According to r²SCAN, YbCu2Si2 in No. 139 has a shear modulus μ of 68.3 GPa and a Young's modulus of elasticity of 170 GPa.
At the r²SCAN+rVV10 level, InTeI in No. 156 shows a net magnetization of 0.0 μ_B/atom.
At the HSE06 level, Li2CuN in P6/mmm shows a formation energy from the elements of -0.3 eV per atom.
According to r²SCAN, LiLa3MnSb4 in No. 24 has a density ρ of 6.22 g/cm^3, a signed distance to the hull of all other phases (positive above) of 166 meV/atom and an E_coh per atom of 4.00 eV per atom.
At the r²SCAN level, LuUSe4 in No. 44 shows a cell volume per atom of 24 Å3/atom.
According to r²SCAN, Np3Pt3Ga8 in No. 71 (remark: the magnetic order is undecided) has a maximum local moment m_max of 3.90 μB, a μ_0M_s of 0.56 T and an absolute spin polarisation at the Fermi level of 47 %.
At the r²SCAN+rVV10 level, Sb in No. 64 shows a cell volume per atom of 31 Å3/atom. As measured, Sb (R-3m) has a volume of 30.20 Å³/atom (diffraction).
According to r²SCAN, Na3BiO3 in No. 217 has a formation energy from the elements of -1.6 eV per atom.
At the r²SCAN+rVV10 level, Cs2WBr6 in No. 139 shows a cell volume per atom of 34 Å3/atom. In the lab, Cs2WBr6 (Fm-3m) shows a volume of 34.34 Å³/atom (diffraction).
At the r²SCAN level, CsIr2Ga2 in No. 139 shows a cell volume per atom of 21 Å3/atom.
According to HSEsol, InAlP2 in I-42d has a theoretical minimum vertical gap between the valence and conduction bands of 2.23 eV and a density ρ of 3.77 g/cm^3. Experimentally, In0.5Al0.5P (zincblende random alloy, F-43m) has a smallest direct gap of 2.6 eV (film, low-temperature optical absorption).
At the r²SCAN level, Co2GeSe3 in No. 4 shows a net magnetization of 0.0 μ_B/atom.
According to PBE, VOF in No. 31 has a cell volume per atom of 11 Å3/atom.
According to HSE06, Na2Nb4O11 in No. 167 has a cell volume per atom of 12 Å3/atom. When Na2Nb4O11 (C2/c) is measured, the volume is 12.01 Å³/atom (diffraction).
According to r²SCAN+rVV10, BaAgTeF in No. 129 has a shear modulus μ of 19 GPa and a Young's modulus of elasticity of 49 GPa.
At the r²SCAN+U level, dwornikite (NiSO4·H2O) shows a net magnetization of 0.0 μ_B/atom.
At the HSE06 level, TlClO3 in No. 160 shows a net magnetization of 0.0 μ_B/atom.
At the HSE06 level, Rb2MnSe2 in No. 72 shows a formation energy from the elements of -1.3 eV per atom.
At the r²SCAN+U level, Cs2FeF4 in I4/mmm shows a formation energy from the elements of -2.8 eV per atom.
According to r²SCAN, Rb3Lu(O2)3 in No. 176 has a cell volume per atom of 21 Å3/atom.
According to PBE, LaVN2 in No. 129 has a density ρ of 6.61 g/cm^3, a signed distance to the hull of all other phases (positive above) of 117 meV/atom, an E_coh per atom of 6.16 eV per atom and a D(E_F) of 0.57 per eV per atom.
According to r²SCAN, CdAlGeN3 in No. 9 has a theoretical minimum vertical gap between the valence and conduction bands of 2.49 eV.
At the r²SCAN level, YPtGe in No. 44 shows a cell volume per atom of 20 Å3/atom.
According to r²SCAN, KFeSc2S5 in P3m1 has a net magnetization of 0.0 μ_B/atom.
According to r²SCAN, BaCdAs in No. 12 has a density ρ of 6.22 g/cm^3, a signed distance to the hull of all other phases (positive above) of 40 meV/atom and an E_coh per atom of 2.93 eV per atom.
According to PBE, K2NaInF6 in Fm-3m has a density ρ of 3.30 g/cm^3, a signed distance to the hull of all other phases (positive above) of -13 meV/atom and an E_coh per atom of 3.93 eV per atom.
According to r²SCAN+rVV10, Cs2CaMgCl6 in No. 225 has a net magnetization of 0.0 μ_B/atom.
According to r²SCAN+D4, AuAsTe in No. 29 has a density ρ of 8.49 g/cm^3.
At the r²SCAN level, Hf4FeP in No. 124 shows a formation energy from the elements of -0.5 eV per atom.
At the PBE level, NaB2F7 in P21 (no spin) shows a formation energy from the elements of -2.9 eV per atom.
At the PBE level, CoSnO3 in No. 148 shows a formation energy from the elements of -1.2 eV per atom.
According to r²SCAN, LiMgBO3 in No. 174 has a net magnetization of 0.0 μ_B/atom.